When LaMgAl (Pnma) (no spin) is calculated with DFT-r2SCAN, the formation energy is -0.32 eV per atom.

We ran DFT-r2SCAN on hexagonal gallium oxide Ga12O17 (#194) and found that its formation energy is -1.97 eV per atom.

When tetragonal TiRb3Cl2F4 (#123) is calculated with DFT-r2SCAN, the formation energy is -2.98 eV per atom.

When Ca3Ga2N4 (C2/c) is calculated with DFT-r2SCAN, the formation energy is -0.93 eV per atom.

We ran r²SCAN+U on cubic rubidium potassium manganese fluoride RbKMnF6 (#216) and found that its formation energy is -2.89 eV per atom.

When monoclinic TaSiCl8 (#6) is calculated with r²SCAN+rVV10, the formation energy is -1.55 eV per atom.

When orthorhombic silver bismuth oxide Ag2BiO3 (#34) is calculated with DFT-r2SCAN, the formation energy is -0.64 eV per atom.

When LaLu2Y2S5 (I4/mmm) is calculated with DFT-r2SCAN, the formation energy is -2.18 eV per atom.

When hexagonal thallium iron oxide TlFeO3 (#194) is calculated with DFT-r2SCAN, the formation energy is -1.21 eV per atom.

We ran r²SCAN+rVV10 on trigonal Sn5Sb2Te6Se2 (#164) and found that its formation energy is -0.27 eV per atom.

We ran r²SCAN+rVV10 on monoclinic iron chromium sulfide FeCr2S4 (#12) and found that its formation energy is -0.91 eV per atom. Experimentally, FeCr2S4 (Fd-3m) has a formation enthalpy of -488 kJ/mol, or -0.723 eV per atom (at 298 K, by galvanic cell measurements).

When rhombohedral lutetium gallium oxide LuGaO3 (#161) is calculated with DFT-HSE06, the formation energy is -2.75 eV per atom.

We ran r²SCAN+U on angelellite (Fe4O11As2) and found that its formation energy is -1.55 eV per atom.

When tetragonal Eu3SiO5 (#140) is calculated with DFT-r2SCAN, the formation energy is -3.16 eV per atom.

When orthorhombic Mn2OCl2 (#70) is calculated with r²SCAN+U+rVV10, the formation energy is -1.71 eV per atom.

We ran r²SCAN+U on Cs2KNiF6 (I4/mmm) and found that its formation energy is -2.67 eV per atom.

We ran DFT-r2SCAN on hexagonal intermetallic Sc2PdAl3 (#194) and found that its formation energy is -0.74 eV per atom.

We ran DFT-r2SCAN on Ba(OCN)I (Pnma) and found that its formation energy is -1.54 eV per atom.

We ran DFT-r2SCAN on V6ReGe (Pm-3) and found that its formation energy is -0.31 eV per atom.

When Bi2SeS2 (R-3m) is calculated with r²SCAN+rVV10, the formation energy is -0.41 eV per atom.

When Sc2Fe3Co (R-3m) is calculated with DFT-PBE, the formation energy is -0.31 eV per atom.

When Lu5Fe2O12 (C2) is calculated with r²SCAN+U, the formation energy is -3.05 eV per atom.

When monoclinic Co2ICl3 (#5) is calculated with DFT-r2SCAN, the formation energy is -0.81 eV per atom.

We ran r²SCAN+rVV10 on monoclinic HfBr2F (#12) and found that its formation energy is -2.27 eV per atom.